DFT results

rVV10 predicts that a sheet of FeI2 in P-3m1 (2 layers) has a net magnetic moment μ of 1.33 μ_B/atom.

DFT (PBEsol) predicts that AlInCu2O4 (010) in C2/m, #12 (t_film = 7.6 Å) has an electron affinity χ of 4.31 eV.

When the (100) surface of Ga2O3 (C2/m) is measured, the electron affinity is 4 eV (single crystal, (100) face, photoemission spectroscopy). RPBE gives the (100) surface of β-Ga2O3 in C2/m (6.0 Å film) an electron affinity χ of 4.74 eV.

MACE-MPA-0 (machine-learned potential) predicts that Y2ScLuO6 in Cm, #8 has an ω_max(Γ) of the simulation cell of 624.8 cm⁻¹.

DFT (PBE) predicts that zircon-type CrCaO4 (110) (t_film = 7.8 Å) (remark: doubtful) has a VBM depth below vacuum of 7.41 eV.

DFT-LDA predicts that a Ti-on-Ta substitution in TaVC2 in R-3m, #166 (substituted fraction x = 1/7) has a ΔE_sub of -0.82 eV.

DFT (PBEsol) predicts that Co2Rh in P3m1, #156 has a lattice constant a of 2.574 Å and a unit-cell parameter c of 24.37 Å.

SCAN gives a Cd-on-Ga substitution (site 6 of 6) in Ga6InAs2Sb5 in R3m, #160 (16.7% Cd-doped) (remark: doubtful) a computed electronic gap between occupied and empty levels of 0.000 eV.

revTPSS gives ordered SnS1.5Se0.5 in P3m1, #156 (-1% biaxial strain in the (0001) plane) a computed maximum bandgap in the neighbourhood of the Fermi energy of 0.795 eV and a computed electronic gap between occupied and empty levels of 0.795 eV.

PET-OMat-S (machine-learned potential) gives ordered ZnS0.8Se0.2 (11-20) in R3m, #160 (t_film = 5.7 Å) an E_surf of 0.39 J/m2.

DFT (PBE) predicts that Sn4Ni3 (001) in C2/m, #12 (t_film = 5.1 Å) has an E_surf of 0.80 J/m2.

DFT (PBEsol) gives a neutral H interstitial in VTiO4 in P-42_1m, #113 (24-atom host supercell, chemical potentials taken from the elemental phases) a ΔE_f of -0.28 eV.

DFT (PBEsol) gives Ca2NI in R-3m an E_f of -1.36 eV atom⁻¹.

HSE06 hybrid DFT predicts that the (11-20) surface of Al2CTe in R3m (7.3 Å film) has a computed VBM–CBM gap of 1.48 eV.

optB88-vdW gives ZrTi2N3 in P-3m1 an electronic DOS in a window of about ±0.4 eV centered on the Fermi energy of 0.384 states/eV per atom.

DFT (PBEsol) predicts that PtS (101) in P4_2/mmc, #131 (t_film = 15.1 Å) has an E_surf of 0.92 J/m2.